Computed values

Q: What does DFT-HSE06 give for Ca3BeV12O32 [Cm]?
A: The calculated bandgap is 2.32 eV.

Q: What does DFT-HSE06 give for La4GaN5 [Cmc21]?
A: The calculated bandgap is 2.00 eV.

Q: What does DFT-r2SCAN give for Ti19N20 [I4/m]?
A: The calculated bandgap is 0.00 eV.

Task: estimate the HSE06 with spin-orbit coupling result for RbKCu2Te2 [P-3m1].
Answer: calculated bandgap 1.39 eV

Task: estimate the DFT-r2SCAN result for magnesiocoulsonite (MgV2O4).
Answer: calculated bandgap 0.49 eV

Q: What does DFT-HSE06 give for CaBiO2Cl [P2_1/m]?
A: The calculated bandgap is 4.60 eV.

Task: estimate the DFT-HSE06 result for HfO2 [Pbca].
Answer: calculated bandgap 6.04 eV
As measured, HfO2 (monoclinic, P21/c) has a band gap of 6.0 eV (approximate).

Q: What does DFT-r2SCAN give for Nb5Au2Zn [P4/mmm]?
A: The calculated bandgap is 0.00 eV.

Q: What does GW (G0W0 from r²SCAN) give for MgCdSiS4 [I-4]?
A: The calculated bandgap is 4.63 eV.

Q: What does an optimally tuned hybrid with spin-orbit coupling give for K2Mo3O10 [C2/c]?
A: The calculated bandgap is 5.75 eV.

Task: estimate the DFT-HSE06 result for Cs2S8O25 [P-1].
Answer: calculated bandgap 6.86 eV

Q: What does HSEsol give for CuAl31Sn16Te16 [P2]?
A: The calculated bandgap is 0.74 eV.

Q: What does DFT-HSE06 give for MgSb2O6 [P321]?
A: The calculated bandgap is 4.05 eV.
Measurements on MgSb2O6 (P42/mnm) find a band gap of 4.05 eV (powder, UV-vis diffuse reflectance).

Q: What does DFT-HSE06 give for MnAl30GeO48 [P1]?
A: The calculated bandgap is 4.47 eV.

Q: What does HSE06+D3 give for LiBiF6 [P-3]?
A: The calculated bandgap is 2.59 eV.

Q: What does DFT-HSE06 give for ZnGa2SnAs4 [I-4]?
A: The calculated bandgap is 0.95 eV.